Simulation summary

KAsSe2 [Cc]
functional: r2SCAN+D3
ΔEf: -0.72 eV atom⁻¹

Ti2AlC MAX phase [P6_3/mmc]
functional: hybrid DFT (HSE06)
remark: without LO-TO splitting
highest optical phonon frequency at Γ: 670 1/cm

LaAu intermetallic [Pnma]
functional: BEEF-vdW
average volume per atom: 28.6 A^3/atom

tetragonal thallium monosulfide [I4/mcm]
functional: BLYP
a: 8.331 angstrom
unit-cell parameter c: 7.172 angstrom
observed: a = 7.79, c = 6.79 Å (powder X-ray diffraction at room temperature)

cadmium tetraphosphide [P2_1/c]
functional: DFT (r2SCAN)
average volume per atom: 20.7 A^3/atom
observed: volume 20.67 Å³/atom (diffraction)

calcium aluminum niobium oxide Ca2AlNbO6 [P2_1/c]
functional: r2SCAN0
ΔEf: -3.32 eV atom⁻¹

B1 Fe2 O12 P3 [P6_3/m]
functional: revPBE
remark: in its own antiferromagnetic order
magnetic moment per atom: 0.00 μB/atom

antimony arsenide [R3m]
functional: B3LYP
remark: it relaxed far from the starting structure
average volume per atom: 62.8 A^3/atom
observed: SbAs (R-3m): volume 25.35 Å³/atom (diffraction)